Calculated properties

According to TPSS, the (010) GeS2 surface [No. 43] (9.4 Å thin film) has a calculated minimum vertical band gap of 1.823 eV.
According to sX-LDA, a sheet of PbZnTe2 [R3m] (2 layers) has a calculated minimum vertical band gap of 1.403 eV.
According to DFT (PBEsol), the (010) BaCF surface [No. 12] (8.7 Å thin film) (remark: doubtful: the cell isn't fully relaxed) has a calculated minimum vertical band gap of 2.976 eV.
At the HSE06 hybrid DFT level, the (100) ordered Mg0.2Hg0.4Zn0.4Se surface [No. 119] (6.2 Å thin film) shows a calculated minimum vertical band gap of 2.010 eV.
According to r2SCAN+D3(BJ)-ATM, CdMg2O3 [No. 9] has a calculated minimum vertical band gap of 2.298 eV.
At the HSE06 hybrid DFT level, SnPb4Se4Te [No. 8] shows a calculated minimum vertical band gap of 0.639 eV. When SnPb4Se4Te (alloy, Fm-3m) is measured, the band gap is 0.14 eV (300 K, handbook value).
At the r2SCAN meta-GGA level, the (101) surface of BiNbO4 [I41/a] (9.6 Å film) shows a calculated minimum vertical band gap of 3.461 eV. When BiNbO4 (P-1) is measured, the optical gap is 3.36 eV (at an unstated temperature, by diffuse reflectance, on a polycrystal).
According to HSE06 hybrid DFT, the (010) PdK2F3Br surface [No. 38] (9.9 Å thin film) has a calculated minimum vertical band gap of 2.863 eV.